At the r2SCAN level, Pd8SnTe2 (C2/m) shows a mean Pd Bader volume of 16.5 Å3, a mean Sn Bader volume of 15.8 Å3 and a mean Te Bader volume of 20.5 Å3.
According to HSE06, VTiRbBr$_{6}$ (C2/c, no. 15) has a size of the largest magnetic moment inside any vanadium atomic sphere of 2.58 μ_B and a size of the largest magnetic moment inside any titanium atomic sphere of 0.89 μ_B.
At the r2SCAN level, Au$_{5}$Cu$_{4}$Fe (P4/mmm, no. 123) shows an electric field gradient (EFG) V$_{zz}$ at iron nuclei of 7.04 ×10²¹ V/m² and a η$_{Q}$(Fe) of 0.00.
According to r²SCAN+rVV10, Y2AgAuS4 (P-6m2) has a minimum gold–sulfur bond distance d$_{min}$ of 2.28 Å, a minimum silver–sulfur bond distance d$_{min}$ of 2.34 Å and a minimum yttrium–sulfur bond distance d$_{min}$ of 2.73 Å.
According to r2SCAN, La2Au3InAl4 (P-4m2) has an imaginary part of the interband dielectric function at 3 eV of 13 and an imaginary part of the interband dielectric function at 5 eV of 7.9.
At the r²SCAN+rVV10 level, AgTlKCl$_{4}$ (Cmcm, no. 63) shows an electric field gradient (EFG) V$_{zz}$ at potassium nuclei of -0.82 ×10²¹ V/m², a η$_{Q}$(K) of 0.10, a K quadrupolar coupling constant C$_{Q}$ (absolute value) of 1.20 MHz, a highest NQR transition frequency for K of 0.602 MHz, an electric field gradient (EFG) V$_{zz}$ at thallium nuclei of -8.48 ×10²¹ V/m² and a η$_{Q}$(Tl) of 0.10.
According to r2SCAN, Ga$_{3}$Ag$_{6}$Ca$_{2}$ (P$\bar{6}$2m, no. 189) has a plasma energy ħω_p of 4.45 eV, an RMS Fermi velocity of 5.95 ×10⁵ m/s, an interconnect figure of merit ρλ of 16.5 ×10⁻¹⁶ Ω m², a minimum plasma frequency of 4.17 eV, a largest principal plasma frequency of 4.95 eV and a resistivity–mean free path product along the best axis of 13.1 ×10⁻¹⁶ Ω m².
At the r2SCAN level, Ag6ZnGa (P-1) shows a lightness in the CIE L*a*b* color space of 91, an a* coordinate in CIELAB color space of 1, a b* coordinate in CIELAB colour space of 6 and a CIE 1976 a,b chroma of 6.
According to r2SCAN, MgYB$_{4}$ (Pbam, no. 55) has a lightness in the CIE L*a*b* color space of 67, an a* coordinate in CIELAB color space of 1, a b* coordinate in CIELAB colour space of 4 and a CIE 1976 a,b chroma of 4.
At the HSE06 level, elpasolite CrNaK$_{2}$F$_{6}$ shows a computed direct gap E$_{g}$^dir of 5.89 eV.
At the r²SCAN+rVV10 level, InTlGe$_{2}$Br$_{8}$ (P$\bar{1}$, no. 2) shows a mean Tl Bader volume of 32.4 Å3, a mean In Bader volume of 15.5 Å3, a mean Ge Bader volume of 22.4 Å3 and a mean Br Bader volume of 35.8 Å3.
At the r2SCAN level, PdAgNaF$_{6}$ (P$\bar{3}$1c, no. 163) shows a computed electronic band gap of 1.17 eV.
According to r²SCAN+rVV10, UCdNa$_{2}$Se$_{4}$ (P2/m, no. 10) has a ΔH$_{f}$ of -1.30 eV atom⁻¹.
At the r2SCAN level, InYTeO$_{6}$ (P312, no. 149) shows a ΔH$_{f}$ of -2.14 eV atom⁻¹.
At the r²SCAN+rVV10 level, C$_{15}$H$_{18}$BrNO$_{4}$S (P2$_{1}$, no. 4) shows a conduction-band effective mass of 4.70 m0.
At the r²SCAN+U level, CrInFeF$_{6}$ (C2, no. 5) shows a hull distance of 43 meV/atom and a density of 3.80 g/cm³.
According to r²SCAN+rVV10, HfGeS4 (Cmc21) has a mean atomic volume of 21.6 Å³ per atom.
According to r²SCAN+rVV10, C$_{16}$H$_{8}$F$_{4}$I$_{2}$N$_{2}$O$_{2}$ (P$\bar{1}$, no. 2) has a computed direct gap E$_{g}$^dir of 1.89 eV and a computed energy gap including spin-orbit interaction of 1.89 eV.
At the r2SCAN level, Al$_{2}$Au$_{6}$Ti (Fmmm, no. 69) shows an imaginary part of the interband dielectric function at 3 eV of 17 and an imaginary part of the interband dielectric function at 5 eV of 7.6.
At the HSE06 level, VMgSiO$_{5}$ (P1, no. 1) shows a computed electronic band gap of 2.94 eV.
According to r²SCAN+rVV10, Sr2Pd3InSb4 (P-4m2) has a Re(ε) at 633 nm of 2.9 and an ε$_{2}$ at 633 nm of 12.
At the r2SCAN level, ZnRh$_{4}$Ca$_{2}$Sb$_{3}$ (P$\bar{4}$m2, no. 115) shows a density of states at the Fermi level of 0.52 per eV per atom.
At the r2SCAN level, Sn$_{5}$AlAu$_{4}$ (C2/m, no. 12) shows a mean Au Bader volume of 25.1 Å3, a mean Al Bader volume of 7.3 Å3 and a mean Sn Bader volume of 26.8 Å3.
According to r2SCAN, CoThSb (F$\bar{4}$3m, no. 216) has an energy separation between the two highest valence bands of 0.00 eV.
At the r²SCAN+rVV10 level, SnSe$_{3}$ (P2$_{1}$/m, no. 11) shows a product of resistivity and electron mean free path along the least favourable axis of 209 ×10⁻¹⁶ Ω m².
At the r²SCAN+rVV10 level, gray arsenic (R$\bar{3}$m, no. 166) shows an elastic stiffness constant C$_{11}$ of 139 GPa, an elastic stiffness constant C$_{12}$ of 48.2 GPa, an elastic stiffness constant C$_{13}$ of 31.6 GPa, an elastic stiffness constant C$_{33}$ of 28.1 GPa, an elastic stiffness constant C$_{44}$ of 39.1 GPa and an elastic stiffness constant C$_{14}$ of -24.7 GPa. Experiment gives it a C11 of 130 GPa (trigonal, single crystal, 298 K), a C12 of 19.7 GPa (α-As), a C13 of 62.3 GPa (295 K, quoted from Pace et al.), a C33 of 58.7 GPa (single crystal, ultrasonic pulse echo) and a C44 of 22.5 GPa (trigonal, single crystal, 298 K).
According to r2SCAN, RuAg$_{3}$O$_{4}$ (P4$_{1}$22, no. 91) has a spacing between the uppermost valence band and the next one of like spin of 0.00 eV.
At the r²SCAN+rVV10 level, HfSnTe4 (Cmc2_1) shows a conduction-band effective mass of 0.45 m0.
At the r²SCAN+rVV10 level, Rb2Sc2As2O (I4/mmm) shows a shear modulus G of 26.5 GPa, a modulus of elasticity in tension of 65.5 GPa, a lateral contraction ratio ν of 0.24, a density of 4.21 g/cm³, a B of 34.9 GPa and an A$_{U}$ of 3.6.
According to r2SCAN, Ga$_{3}$AuZr$_{2}$ (Fmmm, no. 69) has a product of resistivity and electron mean free path along the least favourable axis of 46.5 ×10⁻¹⁶ Ω m².
According to r2SCAN, ZnIr$_{6}$Co (C2/m, no. 12) has a Zn quadrupolar coupling constant C$_{Q}$ (absolute value) of 0.592 MHz and a highest NQR transition frequency for Zn of 0.174 MHz.
According to r2SCAN, Cu$_{3}$Pt$_{2}$Ba (P6/mmm, no. 191) has a reflectance at 450 nm of 48 %, a reflectance at 550 nm of 54 %, a reflectance at 633 nm of 54 % and a reflectance at 650 nm of 55 %.